Relaxed structures from a DFT study of interstitial Mn in Bi2Te3 (R-3m)

They can include metastable forms and reference structures, such as a clean host or a free molecule. Learned potentials proposed many of the starting structures, and made any amorphous part.

A periodic cell (Bi20MnTe30, charge +1, atomic moments summing to 3.7 μB), relaxed in r2SCAN+rVV10 with forces of up to 0.33 eV/Å left:
51
Lattice="-10.9873 3.8061 0 -2.1975 6.3435 -10.4599 -2.1975 -8.8809 -10.4599" pbc="T T T"
Te -4.42 -2.515 -20.897
Bi -8.825 -0.058 -18.864
Bi -13.187 0.034 -18.793
Te -11.036 -1.31 -17.079
Te -6.648 -1.332 -17.095
Te -8.851 2.421 -17.09
Te -13.234 2.504 -17.039
Te -8.916 4.81 -14.378
Te -13.162 -2.492 -14.247
Te -8.772 -2.483 -14.207
Te -4.415 -2.495 -14.218
Te -11.023 1.301 -14.216
Te -6.601 1.263 -14.242
Te -13.188 5.131 -14.2
Bi -10.981 -3.815 -12.519
Bi -13.21 0.001 -12.494
Bi -8.845 0.018 -12.474
Bi -4.413 0.012 -12.499
Bi -6.659 3.71 -12.46
Bi -11.123 3.768 -12.401
Bi -13.15 7.617 -12.406
Bi -6.622 -3.641 -12.328
Te -4.45 2.539 -10.458
Te -6.631 6.327 -10.488
Te -11.001 6.373 -10.467
Te -4.416 -5.071 -10.395
Te -8.81 -5.046 -10.406
Te -11.019 -1.282 -10.421
Te -6.632 -1.253 -10.408
Te -2.259 -1.286 -10.423
Te -8.853 2.538 -10.416
Bi -2.139 1.305 -8.476
Bi -8.826 -2.611 -8.396
Bi -11.03 1.225 -8.357
Bi -8.811 5.073 -8.362
Bi -4.414 5.073 -8.419
Bi -2.222 -6.36 -8.334
Bi -4.45 -2.644 -8.338
Bi -6.706 1.326 -8.33
Te -4.439 -0.008 -6.756
Te -11.054 3.784 -6.656
Te -2.227 3.789 -6.686
Te -2.253 -3.86 -6.587
Te -8.858 -0.029 -6.611
Te -6.647 3.803 -6.612
Mn -4.721 0.155 -3.997
Te -2.255 -1.179 -3.771
Te -8.799 2.567 -3.812
Te -4.251 2.769 -3.847
Bi -6.53 1.302 -2.129
Bi -2.153 1.331 -1.981

A periodic cell (Bi20MnTe30, charge +1, atomic moments summing to 5.3 μB), relaxed in r2SCAN+rVV10:
51
Lattice="-10.9873 3.8061 0 -2.1975 6.3435 -10.4599 -2.1975 -8.8809 -10.4599" pbc="T T T"
Bi -13.167 -0.015 -18.889
Bi -8.778 -0.035 -18.84
Te -10.997 -1.3 -17.116
Te -6.621 -1.317 -17.097
Te -13.215 2.507 -17.139
Te -13.165 -2.504 -14.268
Te -8.798 -2.488 -14.274
Te -4.376 -2.471 -14.29
Te -10.987 1.305 -14.297
Te -13.145 5.115 -14.28
Te -6.596 1.347 -14.164
Te -8.708 5.089 -14.222
Bi -6.59 -3.766 -12.567
Bi -13.215 0.013 -12.565
Bi -10.994 3.783 -12.561
Bi -11 -3.789 -12.487
Bi -8.883 -0.014 -12.508
Bi -4.351 0.03 -12.5
Bi -13.123 7.584 -12.495
Bi -6.573 3.831 -12.271
Te -8.775 -5.061 -10.476
Te -4.412 -5.123 -10.513
Te -6.619 -1.247 -10.5
Te -13.162 2.547 -10.495
Te -10.944 6.352 -10.479
Te -11.024 -1.271 -10.446
Te -8.807 2.529 -10.433
Te -4.363 2.516 -10.426
Te -2.203 6.332 -10.445
Te -6.563 6.39 -10.41
Bi -4.41 -2.572 -8.67
Bi -2.239 -6.44 -8.436
Bi -8.846 -2.505 -8.424
Bi -6.634 1.24 -8.429
Bi -10.978 1.294 -8.367
Bi -2.098 1.285 -8.421
Bi -4.388 5.033 -8.357
Bi -8.751 5.063 -8.361
Te -4.386 -0.078 -6.768
Te -6.583 -3.765 -6.673
Te -2.275 -3.817 -6.699
Te -8.824 -0.037 -6.643
Te -6.602 3.737 -6.637
Te -10.981 3.771 -6.631
Te -2.185 3.755 -6.646
Mn -4.4 -2.528 -5.25
Te -2.202 -1.308 -3.795
Te -8.753 2.573 -3.778
Te -4.358 2.587 -3.83
Bi -2.201 1.298 -2.093
Bi -6.541 1.372 -2.026

A periodic cell (Bi20MnTe30, charge +1, atomic moments summing to 3.9 μB), relaxed in r2SCAN+rVV10:
51
Lattice="-10.9873 3.8061 0 -2.1975 6.3435 -10.4599 -2.1975 -8.8809 -10.4599" pbc="T T T"
Bi -13.17 -0.012 -18.884
Bi -8.764 -0.006 -18.846
Te -10.986 -1.278 -17.11
Te -6.614 -1.309 -17.106
Te -13.217 2.51 -17.144
Te -13.178 -2.527 -14.277
Te -8.792 -2.485 -14.275
Te -4.374 -2.484 -14.283
Te -10.976 1.306 -14.296
Te -13.145 5.11 -14.274
Te -8.714 5.096 -14.251
Te -6.577 1.355 -14.186
Bi -6.593 -3.777 -12.56
Bi -13.211 -0.005 -12.568
Bi -10.981 3.787 -12.552
Bi -10.998 -3.793 -12.499
Bi -8.855 0.002 -12.518
Bi -4.343 0.021 -12.49
Bi -13.142 7.584 -12.509
Bi -6.565 3.885 -12.313
Te -8.777 -5.072 -10.474
Te -4.404 -5.123 -10.531
Te -6.607 -1.254 -10.491
Te -13.167 2.536 -10.498
Te -10.973 6.345 -10.477
Te -2.206 6.342 -10.451
Te -10.997 -1.267 -10.45
Te -8.798 2.541 -10.428
Te -4.374 2.525 -10.436
Te -6.578 6.394 -10.395
Bi -4.416 -2.613 -8.613
Bi -2.242 -6.428 -8.45
Bi -8.826 -2.508 -8.42
Bi -6.638 1.247 -8.436
Bi -10.986 1.286 -8.374
Bi -2.126 1.27 -8.41
Bi -4.388 5.047 -8.365
Bi -8.758 5.081 -8.359
Te -2.269 -3.826 -6.676
Te -4.399 -0.084 -6.742
Te -8.823 -0.036 -6.652
Te -6.589 -3.751 -6.603
Te -10.993 3.767 -6.633
Te -6.605 3.752 -6.646
Te -2.192 3.754 -6.647
Mn -4.391 -2.536 -5.231
Te -2.194 -1.319 -3.865
Te -8.751 2.568 -3.781
Te -4.368 2.579 -3.819
Bi -2.217 1.277 -2.08
Bi -6.542 1.354 -2.016

A periodic cell (Bi20MnTe30, charge -1, atomic moments summing to 2.3 μB), relaxed in r2SCAN+rVV10 with forces of up to 0.20 eV/Å left:
51
Lattice="-10.9873 3.8061 0 -2.1975 6.3435 -10.4599 -2.1975 -8.8809 -10.4599" pbc="T T T"
Bi -13.197 -0.064 -18.871
Bi -8.766 0.052 -18.878
Te -6.597 -1.301 -17.155
Te -13.217 2.502 -17.183
Te -10.983 -1.29 -17.136
Te -13.154 -2.495 -14.296
Te -8.783 -2.506 -14.301
Te -4.403 -2.479 -14.332
Te -10.963 1.327 -14.319
Te -6.637 1.308 -14.278
Te -13.15 5.1 -14.309
Te -8.773 5.112 -14.251
Bi -4.425 -0.002 -12.556
Bi -13.186 0.067 -12.586
Bi -13.155 7.569 -12.574
Bi -6.593 -3.786 -12.538
Bi -10.985 -3.735 -12.487
Bi -8.798 -0.031 -12.538
Bi -10.974 3.804 -12.55
Bi -6.629 3.761 -12.43
Te -2.25 -1.285 -10.576
Te -8.786 -5.051 -10.469
Te -4.39 -5.041 -10.515
Te -11.022 -1.25 -10.504
Te -6.59 -1.252 -10.494
Te -8.827 2.53 -10.451
Te -4.381 2.515 -10.484
Te -10.992 6.324 -10.479
Te -6.566 6.329 -10.432
Bi -2.192 -6.448 -8.535
Bi -6.66 1.237 -8.501
Bi -8.789 -2.495 -8.41
Bi -4.37 5.015 -8.374
Bi -8.747 5.094 -8.426
Bi -4.206 -2.483 -8.286
Bi -2.194 1.069 -8.287
Bi -11.198 1.336 -8.319
Te -6.61 -3.81 -6.663
Te -8.847 0.006 -6.676
Te -6.609 3.734 -6.692
Mn -2.132 -1.295 -6.552
Te -2.191 3.755 -6.627
Te -2.22 -4.018 -6.448
Te -4.52 0.088 -6.446
Te -10.85 3.878 -6.351
Te -2.228 -1.234 -3.781
Te -8.73 2.554 -3.778
Te -4.375 2.609 -3.795
Bi -6.598 1.264 -2.013
Bi -2.182 1.401 -2.025
Te -10.985 3.805 -0.006

A periodic cell (Bi20MnTe30, atomic moments summing to 3.2 μB), relaxed in r2SCAN+rVV10:
51
Lattice="-10.9873 3.8061 0 -2.1975 6.3435 -10.4599 -2.1975 -8.8809 -10.4599" pbc="T T T"
Te -4.4 -2.535 -20.912
Bi -13.175 -0.015 -18.882
Bi -8.761 -0.005 -18.843
Te -10.992 -1.274 -17.108
Te -6.612 -1.296 -17.09
Te -13.221 2.514 -17.147
Te -13.172 -2.531 -14.28
Te -8.788 -2.473 -14.291
Te -4.388 -2.467 -14.294
Te -10.988 1.341 -14.32
Te -13.155 5.125 -14.264
Te -8.687 5.087 -14.25
Te -6.555 1.384 -14.204
Bi -6.596 -3.786 -12.567
Bi -13.199 -0.001 -12.577
Bi -10.985 3.803 -12.555
Bi -10.991 -3.792 -12.502
Bi -8.854 0.008 -12.546
Bi -4.356 0.024 -12.487
Bi -13.144 7.597 -12.503
Bi -6.56 3.878 -12.302
Te -8.779 -5.076 -10.472
Te -4.408 -5.12 -10.547
Te -10.998 -1.264 -10.467
Te -6.633 -1.25 -10.509
Te -13.164 2.53 -10.501
Te -10.974 6.338 -10.459
Te -8.803 2.546 -10.425
Te -4.346 2.522 -10.418
Te -6.573 6.39 -10.378
Bi -4.421 -2.607 -8.623
Bi -2.238 -6.413 -8.447
Bi -8.824 -2.521 -8.425
Bi -6.625 1.246 -8.439
Bi -10.983 1.272 -8.371
Bi -2.129 1.262 -8.381
Bi -8.767 5.078 -8.353
Bi -4.384 5.055 -8.358
Te -2.294 -3.813 -6.675
Te -8.815 -0.05 -6.663
Te -4.427 -0.116 -6.722
Te -6.56 -3.755 -6.588
Te -10.977 3.74 -6.611
Te -6.591 3.737 -6.634
Te -2.193 3.741 -6.631
Mn -4.393 -2.537 -5.231
Te -2.227 -1.315 -3.88
Te -8.747 2.562 -3.78
Te -4.369 2.564 -3.835
Bi -2.219 1.276 -2.083
Bi -6.547 1.34 -2.017

A periodic cell (Bi20MnTe30, atomic moments summing to 3 μB), relaxed in r2SCAN+rVV10 with forces of up to 0.13 eV/Å left:
51
Lattice="-10.9873 3.8061 0 -2.1975 6.3435 -10.4599 -2.1975 -8.8809 -10.4599" pbc="T T T"
Bi -13.162 -0.001 -18.894
Bi -8.792 0.03 -18.864
Te -13.209 2.488 -17.161
Te -11 -1.299 -17.145
Te -6.619 -1.31 -17.141
Te -8.785 2.509 -17.084
Te -8.776 -2.507 -14.302
Te -4.369 -2.478 -14.267
Te -13.164 -2.434 -14.259
Te -10.955 1.311 -14.275
Te -13.141 5.073 -14.286
Te -6.602 1.269 -14.226
Bi -13.15 7.569 -12.606
Bi -6.596 -3.77 -12.54
Bi -10.993 -3.732 -12.494
Bi -8.788 -0.051 -12.513
Bi -4.399 -0.002 -12.48
Bi -13.159 0.056 -12.513
Bi -10.974 3.799 -12.522
Bi -6.674 3.774 -12.461
Te -4.393 -5.072 -10.504
Te -8.785 -5.049 -10.476
Te -10.996 -1.298 -10.477
Te -6.563 -1.281 -10.46
Te -4.394 2.548 -10.467
Te -10.983 6.363 -10.497
Te -6.6 6.356 -10.47
Te -8.83 2.51 -10.431
Te -13.176 2.567 -10.445
Bi -2.205 -6.484 -8.538
Bi -6.659 1.243 -8.498
Bi -8.753 5.094 -8.477
Bi -8.763 -2.52 -8.365
Bi -2.19 1.376 -8.416
Bi -4.43 5.07 -8.408
Bi -4.237 -2.569 -8.289
Bi -11.152 1.201 -8.301
Te -6.639 3.75 -6.713
Te -2.216 3.846 -6.666
Te -8.81 -0.025 -6.628
Te -4.397 0.121 -6.571
Mn -2.143 -1.49 -6.506
Te -11.016 3.96 -6.538
Te -2.209 -4.159 -6.418
Te -2.24 -1.27 -3.758
Te -6.565 -1.225 -3.805
Te -8.775 2.577 -3.839
Te -4.374 2.627 -3.82
Bi -6.599 1.314 -2.093
Bi -2.196 1.416 -2.029
Te -0.01 0 -0.028

A periodic cell (Bi38MnTe57, charge +1, atomic moments summing to 3.9 μB), relaxed in r2SCAN+rVV10 with forces of up to 0.15 eV/Å left:
96
Lattice="-4.3949 10.1496 -10.4599 -15.3822 3.8061 0 -4.3949 12.687 10.4599" pbc="T T T"
Bi -13.205 12.629 -8.461
Bi -17.619 12.662 -8.462
Bi -8.798 12.683 -8.391
Te -15.393 11.398 -6.756
Te -17.593 15.176 -6.763
Te -4.391 7.59 -6.728
Te -10.998 11.388 -6.74
Te -6.588 11.402 -6.72
Te -13.18 15.161 -6.741
Te -8.806 15.212 -6.736
Te -17.611 17.748 -3.778
Te -10.988 6.356 -3.711
Te -6.588 6.358 -3.712
Te -8.794 10.145 -3.717
Te -4.391 10.139 -3.705
Te -17.557 10.168 -3.706
Te -13.18 10.165 -3.709
Te -6.586 13.937 -3.717
Te -15.386 13.952 -3.724
Te -10.985 13.967 -3.714
Te -8.757 17.747 -3.727
Te -13.156 17.827 -3.7
Bi -15.423 16.528 -2.11
Bi -17.565 20.242 -2.073
Bi -13.167 5.079 -2.008
Bi -8.772 5.111 -2.001
Bi -4.36 5.116 -2.008
Bi -15.344 8.886 -2
Bi -10.975 8.887 -2.021
Bi -6.578 8.875 -2.023
Bi -17.563 12.698 -2.019
Bi -13.152 12.696 -2.005
Bi -8.782 12.689 -2.037
Bi -19.811 16.462 -1.974
Bi -10.899 16.496 -1.992
Bi -6.557 16.481 -2.022
Bi -8.741 20.286 -2.038
Bi -13.136 20.305 -1.825
Te -10.984 3.797 0.007
Te -6.583 3.795 -0.003
Te -2.205 3.781 -0.014
Te -13.18 7.608 0.023
Te -8.801 7.599 0.019
Te -4.4 7.627 0.021
Te -15.37 11.411 0.031
Te -11 11.418 0.015
Te -6.572 11.439 -0.002
Te -17.566 15.234 0.016
Te -13.196 15.238 0
Te -8.778 15.217 -0.006
Te -19.74 19.019 -0.013
Te -15.402 19.014 -0.013
Te -10.955 19.017 0.018
Te -21.984 22.828 -0.04
Te -17.561 22.812 -0.037
Te -13.171 22.851 0.013
Bi -15.394 6.323 2.011
Bi -10.983 6.271 2.012
Bi -6.647 6.29 1.998
Bi -17.606 10.149 2.032
Bi -13.222 10.153 2.029
Bi -4.375 10.184 1.973
Bi -15.397 13.943 2.032
Bi -11.087 13.96 1.955
Bi -6.525 13.951 1.995
Bi -13.202 17.756 2.034
Bi -19.771 21.57 2.001
Bi -15.395 21.553 2.021
Bi -8.793 10.178 2.08
Bi -8.78 17.731 2.052
Bi -17.577 17.752 2.06
Bi -10.995 21.558 2.052
Te -15.406 8.862 3.711
Te -6.538 8.852 3.742
Te -17.595 12.68 3.712
Te -13.185 12.685 3.729
Te -8.77 12.741 3.716
Te -19.759 16.496 3.741
Te -15.373 16.483 3.741
Te -11 16.479 3.709
Te -6.56 16.48 3.706
Te -17.588 20.306 3.723
Te -13.192 20.29 3.728
Te -11.129 8.762 3.852
Mn -8.893 10.101 4.97
Te -15.376 11.412 6.718
Te -6.659 11.382 6.727
Te -17.566 15.238 6.736
Te -13.159 15.24 6.736
Te -8.778 15.283 6.737
Te -10.899 11.382 6.758
Te -19.765 19.046 6.751
Bi -15.328 13.941 8.407
Bi -10.938 13.996 8.424
Bi -6.586 13.996 8.433
Te -4.409 12.679 10.443

A periodic cell (Bi38MnTe57, charge +2, atomic moments summing to 4.6 μB), relaxed in r2SCAN+rVV10:
96
Lattice="-4.3949 10.1496 -10.4599 -15.3822 3.8061 0 -4.3949 12.687 10.4599" pbc="T T T"
Bi -17.596 12.678 -8.429
Bi -13.199 12.655 -8.422
Bi -8.794 12.706 -8.374
Te -4.375 7.592 -6.707
Te -15.385 11.408 -6.726
Te -10.987 11.419 -6.705
Te -6.573 11.427 -6.712
Te -17.57 15.224 -6.747
Te -13.19 15.2 -6.737
Te -8.808 15.254 -6.734
Te -6.592 6.344 -3.754
Te -13.207 10.171 -3.752
Te -8.798 10.158 -3.757
Te -4.394 10.161 -3.758
Te -6.594 13.987 -3.753
Te -17.585 17.781 -3.753
Te -11.01 6.333 -3.747
Te -17.577 10.158 -3.733
Te -15.413 14.003 -3.736
Te -10.991 14 -3.734
Te -13.168 17.846 -3.65
Te -8.767 17.765 -3.718
Bi -8.787 5.057 -2.087
Bi -11.002 8.882 -2.081
Bi -6.587 8.881 -2.077
Bi -13.207 12.725 -2.083
Bi -8.785 12.702 -2.074
Bi -19.774 16.512 -2.083
Bi -13.183 5.079 -2.013
Bi -4.381 5.107 -2.035
Bi -15.367 8.89 -2.03
Bi -17.598 12.692 -2.046
Bi -15.43 16.52 -2.016
Bi -10.9 16.498 -1.982
Bi -6.574 16.496 -2.022
Bi -17.586 20.278 -2.003
Bi -8.737 20.271 -1.989
Bi -13.153 20.309 -1.739
Te -8.798 7.575 -0.063
Te -11.025 11.439 -0.063
Te -10.98 3.812 0.011
Te -6.594 3.807 0.001
Te -2.205 3.799 -0.01
Te -13.177 7.62 -0.003
Te -4.41 7.627 -0.007
Te -15.38 11.424 -0.007
Te -6.575 11.435 -0.045
Te -17.594 15.237 -0.007
Te -13.195 15.236 -0.001
Te -8.785 15.212 0.004
Te -19.765 19.018 0.01
Te -15.403 19.015 0.046
Te -21.976 22.833 0.004
Te -17.564 22.82 0.007
Te -8.8 22.829 0.005
Te -10.951 19.009 0.063
Te -13.176 22.871 0.063
Bi -8.824 10.139 1.739
Bi -15.386 6.339 2.015
Bi -10.988 6.287 1.993
Bi -6.648 6.296 1.994
Bi -17.608 10.16 2.014
Bi -13.241 10.179 1.988
Bi -4.391 10.17 2.002
Bi -6.548 13.932 2.021
Bi -15.404 13.954 2.025
Bi -11.077 13.953 1.986
Bi -19.759 21.564 2.046
Bi -17.586 17.744 2.083
Bi -13.192 17.745 2.077
Bi -8.767 17.724 2.083
Bi -15.388 21.568 2.079
Bi -10.975 21.565 2.082
Te -15.388 8.889 3.701
Te -10.933 8.914 3.669
Te -6.67 8.903 3.658
Te -8.81 12.6 3.654
Te -17.597 12.682 3.714
Te -13.209 12.683 3.72
Te -10.981 16.451 3.738
Te -6.561 16.453 3.738
Te -19.773 16.472 3.753
Te -15.387 16.464 3.757
Te -17.582 20.287 3.759
Te -13.178 20.288 3.759
Mn -8.794 10.145 5.228
Te -15.369 11.42 6.744
Te -13.165 15.197 6.733
Te -8.789 15.249 6.741
Te -19.787 19.032 6.747
Te -10.912 11.396 6.801
Te -6.653 11.384 6.79
Te -17.575 15.218 6.759
Bi -15.354 13.945 8.444
Bi -10.934 14.004 8.469
Bi -6.593 14.013 8.467

A periodic cell (Bi38MnTe57, charge +1, atomic moments summing to 3.9 μB), relaxed in r2SCAN+rVV10:
96
Lattice="-4.3949 10.1496 -10.4599 -15.3822 3.8061 0 -4.3949 12.687 10.4599" pbc="T T T"
Bi -13.19 12.648 -8.432
Bi -17.6 12.672 -8.433
Bi -8.785 12.686 -8.374
Te -4.394 7.601 -6.691
Te -15.389 11.411 -6.712
Te -10.995 11.404 -6.694
Te -6.586 11.409 -6.682
Te -17.588 15.193 -6.713
Te -13.19 15.188 -6.7
Te -8.803 15.217 -6.695
Te -10.986 6.344 -3.755
Te -6.588 6.346 -3.755
Te -8.788 10.136 -3.757
Te -4.399 10.127 -3.752
Te -17.558 10.151 -3.751
Te -6.594 13.928 -3.758
Te -15.391 13.953 -3.765
Te -10.979 13.953 -3.752
Te -17.608 17.736 -3.79
Te -8.76 17.741 -3.767
Te -13.166 17.803 -3.755
Te -13.178 10.151 -3.748
Bi -8.793 12.676 -2.051
Bi -15.424 16.51 -2.103
Bi -17.573 20.248 -2.07
Bi -13.182 5.072 -2.033
Bi -8.787 5.098 -2.028
Bi -4.375 5.101 -2.036
Bi -15.361 8.878 -2.024
Bi -10.988 8.876 -2.043
Bi -6.591 8.865 -2.042
Bi -17.578 12.687 -2.047
Bi -13.166 12.687 -2.025
Bi -19.819 16.457 -2.012
Bi -10.917 16.487 -2.015
Bi -6.572 16.477 -2.047
Bi -8.752 20.273 -2.041
Bi -13.157 20.302 -1.876
Te -10.987 3.795 0.004
Te -6.584 3.795 -0.002
Te -2.203 3.789 -0.007
Te -13.181 7.607 0.015
Te -8.795 7.586 0.01
Te -4.399 7.618 0.014
Te -15.376 11.412 0.023
Te -11.006 11.419 0.008
Te -6.579 11.428 0.006
Te -17.565 15.23 0.01
Te -13.186 15.234 0.005
Te -8.785 15.221 -0.012
Te -19.753 19.023 -0.009
Te -15.392 19.016 0
Te -10.968 19.02 0.012
Te -21.976 22.826 -0.027
Te -17.564 22.824 -0.028
Te -13.176 22.846 0.009
Te -8.801 22.825 -0.011
Bi -15.379 6.329 2.035
Bi -10.978 6.275 2.021
Bi -6.627 6.3 2.022
Bi -13.221 10.167 2.032
Bi -4.356 10.177 1.999
Bi -11.063 13.969 1.983
Bi -6.527 13.958 2.024
Bi -19.756 21.578 2.031
Bi -15.382 21.566 2.042
Bi -17.594 10.152 2.052
Bi -8.791 10.162 2.073
Bi -15.381 13.954 2.052
Bi -8.774 17.743 2.068
Bi -17.563 17.764 2.077
Bi -13.183 17.763 2.061
Bi -10.985 21.565 2.068
Te -11.113 8.791 3.838
Te -6.519 8.845 3.785
Te -15.4 8.871 3.753
Te -17.583 12.689 3.757
Te -13.185 12.694 3.766
Te -8.786 12.77 3.769
Te -19.765 16.496 3.771
Te -15.375 16.493 3.781
Te -10.993 16.489 3.755
Te -6.566 16.496 3.751
Te -17.579 20.316 3.767
Te -13.195 20.303 3.77
Mn -8.875 10.109 4.978
Te -15.366 11.4 6.684
Te -10.925 11.394 6.7
Te -6.634 11.387 6.702
Te -17.57 15.221 6.701
Te -13.16 15.221 6.697
Te -8.775 15.261 6.69
Te -19.77 19.035 6.709
Bi -15.348 13.936 8.394
Bi -10.953 13.998 8.411
Bi -6.598 13.992 8.423

A periodic cell (Bi38MnTe57, charge +2, atomic moments summing to 4.6 μB), relaxed in r2SCAN+rVV10:
96
Lattice="-4.3949 10.1496 -10.4599 -15.3822 3.8061 0 -4.3949 12.687 10.4599" pbc="T T T"
Bi -6.575 8.886 -8.362
Bi -17.589 12.683 -8.417
Bi -13.192 12.663 -8.407
Bi -8.788 12.712 -8.36
Te -4.379 7.601 -6.674
Te -15.39 11.418 -6.691
Te -10.991 11.431 -6.668
Te -6.577 11.438 -6.676
Te -17.572 15.233 -6.713
Te -13.195 15.213 -6.701
Te -8.812 15.261 -6.699
Te -11.004 6.325 -3.78
Te -6.588 6.332 -3.788
Te -17.572 10.149 -3.766
Te -4.392 10.148 -3.794
Te -13.201 10.16 -3.785
Te -8.795 10.15 -3.794
Te -15.406 13.988 -3.77
Te -10.988 13.99 -3.773
Te -6.59 13.972 -3.793
Te -17.577 17.778 -3.785
Te -8.769 17.759 -3.754
Te -13.174 17.824 -3.696
Bi -8.793 5.05 -2.1
Bi -4.388 5.097 -2.05
Bi -11.006 8.876 -2.095
Bi -6.597 8.873 -2.092
Bi -17.607 12.688 -2.061
Bi -13.211 12.721 -2.096
Bi -8.793 12.695 -2.091
Bi -19.779 16.503 -2.102
Bi -13.192 5.069 -2.029
Bi -15.374 8.885 -2.042
Bi -15.436 16.517 -2.035
Bi -10.908 16.492 -1.996
Bi -6.581 16.486 -2.04
Bi -17.595 20.271 -2.006
Bi -8.738 20.262 -1.997
Bi -13.163 20.3 -1.76
Te -8.794 7.583 -0.054
Te -11.015 11.434 -0.055
Te -10.981 3.805 0.008
Te -6.594 3.806 0.002
Te -2.204 3.804 -0.008
Te -13.178 7.618 -0.005
Te -4.407 7.625 -0.009
Te -15.381 11.427 -0.004
Te -6.574 11.437 -0.049
Te -17.589 15.237 -0.006
Te -13.193 15.233 0.005
Te -8.787 15.215 -0.002
Te -19.771 19.018 0.008
Te -21.974 22.832 0.001
Te -17.569 22.824 0.01
Te -8.799 22.83 0.007
Te -15.404 19.015 0.051
Te -10.96 19.013 0.055
Te -13.181 22.865 0.054
Bi -8.814 10.148 1.76
Bi -15.377 6.349 2.031
Bi -10.979 6.284 2.001
Bi -6.64 6.301 2.01
Bi -17.601 10.175 2.035
Bi -13.239 10.188 1.998
Bi -4.382 10.179 2.007
Bi -6.54 13.935 2.038
Bi -15.397 13.963 2.042
Bi -11.069 13.957 1.997
Bi -8.763 17.729 2.096
Bi -17.58 17.753 2.103
Bi -13.183 17.754 2.091
Bi -19.752 21.568 2.062
Bi -15.381 21.577 2.094
Te -15.389 8.9 3.741
Te -10.939 8.915 3.692
Te -6.649 8.907 3.695
Te -8.804 12.624 3.697
Te -17.604 12.698 3.752
Te -13.209 12.69 3.757
Te -19.781 16.478 3.788
Te -15.386 16.478 3.794
Te -10.985 16.459 3.772
Te -6.57 16.463 3.774
Te -17.587 20.302 3.795
Te -13.184 20.299 3.796
Mn -8.795 10.146 5.227
Te -15.362 11.406 6.708
Te -17.576 15.206 6.721
Te -13.161 15.188 6.698
Te -8.783 15.234 6.702
Te -19.785 19.023 6.713
Te -10.934 11.393 6.766
Te -6.644 11.378 6.766
Bi -15.361 13.931 8.423
Bi -10.942 13.999 8.454
Bi -6.602 14.012 8.457

A periodic cell (Bi20MnTe30, charge +2, atomic moments summing to 4.5 μB), relaxed in r2SCAN+rVV10 with forces of up to 0.17 eV/Å left:
51
Lattice="-10.9873 3.8061 0 -2.1975 6.3435 -10.4599 -2.1975 -8.8809 -10.4599" pbc="T T T"
Bi -13.21 -0.04 -18.862
Bi -8.887 0.096 -18.909
Te -6.577 -1.314 -17.46
Te -10.999 -1.291 -17.122
Te -13.172 2.496 -17.126
Te -8.78 2.504 -17.091
Mn -6.557 -1.236 -14.809
Te -4.273 -2.54 -14.259
Te -6.495 1.374 -14.288
Te -13.119 5.104 -14.28
Te -13.145 -2.484 -14.238
Te -8.829 -2.523 -14.22
Te -10.939 1.304 -14.237
Bi -4.278 -0.004 -12.48
Bi -8.741 0.096 -12.465
Bi -10.937 3.831 -12.525
Bi -13.171 7.607 -12.542
Bi -11.117 -3.886 -12.438
Bi -6.579 -3.86 -12.447
Bi -13.035 -0.041 -12.372
Bi -6.558 3.996 -12.383
Te -8.809 -5.053 -10.471
Te -4.377 -5.081 -10.467
Te -6.554 -1.274 -10.461
Te -10.9 -1.24 -10.488
Te -13.141 2.538 -10.455
Te -4.365 2.487 -10.47
Te -8.752 2.551 -10.46
Te -10.973 6.348 -10.456
Te -6.582 6.348 -10.474
Bi -2.054 -6.294 -8.465
Bi -4.419 4.871 -8.463
Bi -8.724 -2.552 -8.35
Bi -4.347 -2.54 -8.415
Bi -6.575 1.21 -8.389
Bi -2.164 1.237 -8.374
Bi -10.928 1.28 -8.354
Bi -8.793 5.075 -8.387
Te -2.164 -3.846 -6.668
Te -6.608 3.74 -6.653
Te -8.778 -0.05 -6.622
Te -4.389 -0.057 -6.645
Te -2.22 3.745 -6.644
Te -10.98 3.773 -6.618
Te -6.527 -1.216 -3.792
Te -2.169 -1.22 -3.81
Te -8.776 2.578 -3.815
Te -4.377 2.585 -3.816
Bi -6.602 1.293 -2.073
Bi -2.19 1.302 -2.097
Te -0.013 -0.013 -0.02

A periodic cell (Bi20MnTe30, charge +2, atomic moments summing to 4.5 μB), relaxed in r2SCAN+rVV10 with forces of up to 0.23 eV/Å left:
51
Lattice="-10.9873 3.8061 0 -2.1975 6.3435 -10.4599 -2.1975 -8.8809 -10.4599" pbc="T T T"
Bi -8.863 0.018 -18.991
Bi -13.19 -0.009 -18.925
Te -6.642 -1.373 -17.173
Te -11.003 -1.282 -17.18
Te -13.183 2.524 -17.22
Mn -6.54 1.244 -16.665
Te -13.148 -2.465 -14.375
Te -4.359 -2.491 -14.359
Te -8.763 -2.482 -14.324
Te -10.952 1.332 -14.328
Te -13.132 5.124 -14.342
Te -6.562 1.328 -13.994
Bi -11 -3.795 -12.652
Bi -6.591 -3.792 -12.573
Bi -4.256 -0.077 -12.553
Bi -13.198 0.036 -12.64
Bi -10.921 3.87 -12.601
Bi -6.531 4.029 -12.551
Bi -13.139 7.628 -12.626
Bi -8.88 -0.026 -12.534
Te -8.784 -5.055 -10.538
Te -4.373 -5.071 -10.54
Te -11.022 -1.282 -10.501
Te -6.564 -1.239 -10.538
Te -13.118 2.539 -10.529
Te -8.732 2.577 -10.532
Te -4.36 2.556 -10.537
Te -10.967 6.37 -10.548
Te -6.583 6.41 -10.539
Bi -8.877 -2.479 -8.611
Bi -4.362 -2.466 -8.558
Bi -10.812 1.368 -8.571
Bi -4.39 4.91 -8.625
Bi -2.193 -6.426 -8.537
Bi -2.146 1.266 -8.464
Bi -8.768 5.099 -8.459
Bi -6.559 1.256 -8.447
Te -2.096 -3.755 -6.78
Te -8.785 -0.028 -6.76
Te -2.225 3.775 -6.754
Te -6.663 -3.784 -6.745
Te -4.376 -0.027 -6.732
Te -10.957 3.792 -6.729
Te -6.583 3.78 -6.741
Te -6.531 -1.18 -3.899
Te -2.139 -1.18 -3.896
Te -8.758 2.597 -3.928
Te -4.36 2.616 -3.892
Bi -6.59 1.325 -2.168
Bi -2.17 1.348 -2.151
Te -10.975 3.827 -0.071
